Formula; Symmetry; Case; measured; Method; Remark; Result
β-cobalt pyrophosphate; -; (110) face, 15.0 Å thick; -; HSE12; -; electron affinity χ 2.7 eV
Li9BiSb2; Immm; (001) face, 13.9 Å thick; -; HISS+SOC; -; electron affinity χ 2.6 eV
MgZn3O4; Cmcm; (100) face, 7.8 Å thick; MgZn3O4 (alloy, P63mc): band gap = 3.83 eV (film, optical absorption); DFT (LDA); -; calculated energy gap 0.0 eV
Sr2Au3Al4Sb; P-4m2; neutral Au vacancy (4-fold site), 30-atom supercell, referenced to the pure elements; -; DFT-HSE06; doubtful: it includes the strain energy of another functional's geometry; formation enthalpy 0.8 eV
La2PtSe; R-3m; (11-20) face, 12.4 Å thick; -; DFT-r2SCAN; -; "average nearest-neighbor distance 2.928 Å; film thickness measured between the outermost atomic centers 10.60 Å; separation of the closest pair of atoms 2.820 Å"
IrNiGe2Si2; R-3m; neutral Si-on-Ir antisite defect, 24-atom supercell, referenced to the pure elements; -; r2SCAN+rVV10; -; formation enthalpy 2.1 eV
Ba2NiCu; R3m; (11-20) face, 8.6 Å thick; -; HISS; -; calculated energy gap 0.0 eV
BiInF6; R-3; -; -; DFT-PBEsol; -; V/N 18 A^3/atom
PbZnSe2; P63mc; substitutional Ag impurity at the Pb site, 1-in-8 replacement; -; DFT (LDA); doubtful: it includes the strain energy of another functional's geometry; substitutional energy 1.8 eV
hafnium diselenide; C2/m; -; -; r2SCAN+D3(BJ); doubtful; electron effective mass 0.44 mₑ
ThOHCl; R-3m; atomically thin sheet, thickness 1 layer; -; HSE06+D3(BJ); -; "calculated direct gap Eg,dir 5.576 eV; reciprocal of the direction-averaged inverse hole effective mass 1.284 mₑ"
MgScAu2Si2; Amm2; substitutional Sn impurity at the Si site, 1-in-8 replacement; -; DFT-PBEsol; -; substitutional energy 0.6 eV